DFT results

Crystal  Symmetry  Case  Theory  Remark  Work function Φ [eV]  observed
Td-tungsten ditelluride  -  2D form, 2-layer  PBE+D3(BJ)  doubtful: the result may have an error that comes from the set-up or the analysis  4.4  WTe2 (Pmn21): work function = 4.9 eV ((001) face, laser ARPES)
Pt2GeSi  -  (100)-oriented film, thickness ≈ 10 Å, indexed as {110} in the underlying tetragonal cell, Ti substituted for the outermost Ge  PBEsol  -  4.5  -
monoclinic TiIrSi2  P2_1/m  (001) surface plane, film 12.0 angstroms in thickness  WC  -  4.9  -
orthorhombic ZrPtSi  Pnma  (001) surface plane, film 11.3 angstroms in thickness  PBEsol  -  3.9  -
monoclinic Ti5VN6  C2/m  (100) surface plane, film 12.6 angstroms in thickness  r²SCAN  -  2.9  -
orthorhombic PtAgCuZn  Pmm2  (110) surface plane, film 6.7 angstroms in thickness  r²SCAN  doubtful: the k-mesh, or the interpolation on it, may be too coarse  4.9  -
monoclinic PdNi5Al6  C2/m  (001) surface plane, film 18.4 angstroms in thickness  LDA  -  4.9  -
orthorhombic Zr4CN  Cmmm  (010) surface plane, film 11.5 angstroms in thickness  PBEsol  -  3.2  -
rhombohedral W3Re  R-3m  (0001) surface plane, film 5.4 angstroms in thickness  r²SCAN  -  4.3  -
GeS  -  Sb substituting for S in a sheet, 6.25% Sb  r²SCAN  -  4.9  -
beta-Bi2Pd  -  (100) surface plane, film 8.4 angstroms in thickness  r²SCAN  -  4.3  -
hexagonal niobium phosphide  P-6m2  (11-20) surface plane, film 11.6 angstroms in thickness  PBEsol  -  3.9  -
monoclinic HfTaS2Te2  P2/m  2D form, 2-layer  rev-vdW-DF2  -  4.8  -
rhombohedral MoRe  R-3m  (10-10) surface plane, film 4.8 angstroms in thickness  PBE  -  4.4  -
HfTiS2Se2  -  In substituting for Hf in a sheet, 16.7% In  PBE  -  5.8  -
tetragonal titanium diantimonide  I4/mcm  (101) surface plane, film 6.5 angstroms in thickness  PBEsol  -  4.4  -
CoNiCu  Imm2  (100) surface, 3.7 Å film  PBEsol  -  4.5  -
orthorhombic ZrTa2C3  Immm  (001) surface plane, film 9.6 angstroms in thickness  r²SCAN  -  4.3  -
NiCuAl2  P4/mmm  (110) surface, 8.2 Å film  PBE  -  4.7  -
cubic Li2AuSn  F-43m  (110) surface plane, film 4.6 angstroms in thickness  PBEsol  -  3.9  -
rhombohedral CuAl  R-3m  (11-20) surface plane, film 6.9 angstroms in thickness  r²SCAN  -  4.5  -
bcc molybdenum  -  (111) surface plane, film 8.1 angstroms in thickness  PBEsol  -  4.1  work function = 4.37 eV (single crystal, (111) face, recommended from several methods)
tetragonal RhCo4  I4/m  (110) surface plane, film 4.0 angstroms in thickness  r²SCAN  -  4.2  -
CuO  P42/mmc  (101) surface, 5.1 Å film  PBEsol  -  5.6  CuO (C2/c): work function = 5.34 eV (photoelectric threshold of semiconductor, surface possibly not fully clean)
cubic manganese ditelluride  Pa-3  (001) surface plane, film 6.3 angstroms in thickness  PBEsol  -  4.4  -
Ni2InBi  Pmn21  (100) surface, 4.0 Å film  optB88-vdW  -  4.1  -
tetragonal RuNiCu3  I4mm  (110) surface plane, film 7.1 angstroms in thickness  PBEsol  -  4.8  -
TaSe2  P63/mmc  sheet, 2 layers  optB88-vdW  -  5.6  TaSe2 (P63/mmc): work function = 5.5 eV (film, 4 layers, in-situ ultraviolet photoemission)
trigonal VMoN2  P-3m1  (10-10) surface plane, film 4.8 angstroms in thickness  PBEsol  -  4.7  -
rhombohedral KYF2I2  R3m  2D form, 2-layer  r²SCAN  doubtful  6.7  -
trigonal diiron silicide  P-3m1  (10-10) surface plane, film 6.8 angstroms in thickness  PBE  -  4.6  -
ZrTiSn2S8  -  2D form  LDA  -  6.5  -